{"compound": "Sc2InAlN4", "space_group": "C2/m", "method": "DFT (PBEsol)", "remark": "doubtful", "electron effective mass [m_0]": 0.62}
{"compound": "Ga2Ni2Sn", "space_group": "P-3m1", "method": "DFT (PBEsol)", "lowest optical-branch frequency at the BZ center (negative for an imaginary mode) [cm⁻¹]": 92.52}
{"compound": "white tin (Sn)", "system": "-3.6% uniaxial strain along [100], other dimensions held", "method": "DFT (PBEsol)", "D(E) averaged from about 0.2 eV below to about 0.2 eV above E_F [states/eV per atom]": 0.442, "mean Fermi speed [10⁵ m/s]": 13.10, "direction-averaged ω_p [eV]": 9.309, "direction-averaged resistivity scaling figure of merit (ρ_0λ) [10⁻¹⁶ Ω m²]": 8.197, "stress along the uniaxial loading direction (positive for tension) [GPa]": -2.569}
{"compound": "TiGaB", "space_group": "P-6m2", "method": "PET-OMat-S (machine-learned potential)", "remark": "doubtful: the cell and its end members may not have kept one structure", "TiB2–TiGa2 mixing energy (P6/mmm endmembers as reference) [meV/atom]": 406.7}
{"compound": "zinc-blende GaSb", "space_group": "F-43m", "method": "PET-OMat-S+D3(BJ) (machine-learned potential)", "mean atomic volume [A^3/atom]": 28.8}
{"compound": "Co4GdLaLu2Si4", "space_group": "Imm2", "method": "HISS", "remark": "doubtful: the cell isn't fully relaxed", "D(E) averaged from about 0.4 eV below to about 0.4 eV above E_F [states/eV per atom]": 0.290, "spin polarization P close to the Fermi level [%]": -4.43, "largest on-site spin moment [μ_B]": 7.079}
{"compound": "periclase (MgO)", "measured": "band gap = 7.7 eV (approximate)", "method": "evGW@r2SCAN", "calculated bandgap [eV]": 8.47}
{"compound": "Si2TiW2Zr", "space_group": "P4mm", "method": "WC", "remark": "doubtful: it includes the strain energy of another functional's geometry", "enthalpy of formation [eV atom⁻¹]": -0.50}
{"compound": "ScGaAl2N4", "space_group": "P-42m", "method": "DFT-LDA", "calculated bandgap [eV]": 3.02}
{"compound": "GeO4Zr", "space_group": "Cmmm", "system": "+1.5% biaxial strain in the (001) plane, other dimensions held", "method": "HSE06+BSE", "n at 589 nm including e–h interaction": 2.157}
{"compound": "AsPRh2Ti2", "space_group": "P-4m2", "method": "r2SCAN meta-GGA", "remark": "doubtful", "mean electronic dielectric constant ε_∞": 16.57, "directionally averaged long-wavelength refractive index": 4.071}
{"compound": "As2Cu3Y", "space_group": "P-3m1", "method": "r2SCAN meta-GGA", "remark": "without LO-TO splitting", "highest Γ-point phonon frequency [cm⁻¹]": 202}
{"compound": "Au2Ca2PSb", "space_group": "P3m1", "system": "at 4 GPa", "method": "r2SCAN meta-GGA", "remark": "without LO-TO splitting", "highest Γ-point phonon frequency [cm⁻¹]": 229}
{"compound": "InSc2Zn", "space_group": "Fm-3m", "method": "r2SCAN+SOC", "mean atomic volume [A^3/atom]": 20.5}
{"compound": "AuFr2I6Mo", "space_group": "Fm-3m", "method": "r2SCAN meta-GGA", "remark": "without LO-TO splitting", "highest Γ-point phonon frequency [cm⁻¹]": 158}
{"compound": "Ag2AlTi", "space_group": "Fm-3m", "method": "DFT (PBEsol)", "lowest optical-branch frequency at the BZ center (negative for an imaginary mode) [cm⁻¹]": 114.0}
{"compound": "Be4SeTe3", "space_group": "P-4m2", "method": "HSE06 hybrid DFT", "calculated min. direct gap [eV]": 2.605, "m_h* (harmonic average over directions) [m_0]": 0.303}
{"compound": "CdZr2", "space_group": "I4/mmm", "method": "r2SCAN+SOC", "D(E) averaged from about 0.2 eV below to about 0.2 eV above E_F [states/eV per atom]": 0.866, "mean Fermi speed [10⁵ m/s]": 3.352}
{"compound": "Mo2NiRh", "space_group": "Cmmm", "method": "DFT (PBEsol)", "ν_H": 0.296, "polycrystalline longitudinal sound velocity [km s⁻¹]": 6.481, "S-wave velocity of the polycrystalline material [km s⁻¹]": 3.490, "θ_D from elastic constants [K]": 486.4}
{"compound": "Cd5S2Se2Te2Zn", "space_group": "Cm", "method": "r2SCAN meta-GGA", "m_h* (harmonic average over directions) [m_0]": 0.303, "Cd5ZnS4Se2–Cd5ZnTe4Se2 mixing energy (Cm endmembers as reference) [meV/atom]": 24.56}
{"compound": "AsGa4In2NP4", "space_group": "P1", "system": "+1% biaxial strain in the (100) plane", "method": "HSE06 hybrid DFT", "a-axis length [angstrom]": 6.665, "b [angstrom]": 6.745, "c [angstrom]": 7.507, "D_calc [g/cm3]": 4.795, "mean NN distance [angstrom]": 2.242, "shortest As–neighbor distance in the first coordination shell [angstrom]": 2.410}
{"compound": "CaO6PbS", "space_group": "P312", "method": "DFT-LDA", "mean electronic dielectric constant ε_∞": 4.328, "directionally averaged long-wavelength refractive index": 2.080, "double refraction (n_e − n_o)": -0.390}
{"compound": "Rb2Na2HfTe4", "space_group": "C222", "method": "r2SCAN+D3(BJ)", "electron effective mass [m_0]": 1.22}
{"compound": "Ge4MoW", "space_group": "Cmmm", "method": "optB86b-vdW", "enthalpy of formation [eV atom⁻¹]": -0.06}
{"compound": "Cl2IK", "space_group": "P63/mmc", "method": "r2SCAN meta-GGA", "electron effective mass [m_0]": 0.90}
{"compound": "Ge3N8SnZn4", "space_group": "P1", "method": "DFT (PBEsol)", "remark": "doubtful", "static ε_r": 11.3}
{"compound": "Al2Mg2O5", "space_group": "Ima2", "method": "r2SCAN meta-GGA", "remark": "without LO-TO splitting", "highest Γ-point phonon frequency [cm⁻¹]": 845}
{"compound": "In2NAs", "space_group": "R3m", "method": "HSE03", "D(E) averaged from about 0.2 eV below to about 0.2 eV above E_F [states/eV per atom]": 0.145}
{"compound": "BaSe3", "space_group": "P-421m", "system": "at 0.5 GPa", "measured": "BaSe3 (P-421m) at ambient pressure: volume = 28.15 Å³/atom (diffraction)", "method": "r2SCAN meta-GGA", "mean atomic volume [A^3/atom]": 28.5}
{"compound": "SnReS3Se", "space_group": "P3m1", "method": "vdW-DF3-opt1", "D(E) averaged from about 0.2 eV below to about 0.2 eV above E_F [states/eV per atom]": 0.428}
{"compound": "CdInSc2", "space_group": "Fm-3m", "method": "r2SCAN meta-GGA", "mean atomic volume [A^3/atom]": 22.0}
{"compound": "La2O4Sr", "space_group": "Fd-3m", "method": "PET-MAD-S 1.6+D3(BJ) (machine-learned potential)", "directionally averaged lattice thermal conductivity κ_L at 300 K [W/(m·K)]": 7.216, "average κ_L at 300 K (isotopically pure) [W/(m·K)]": 7.223}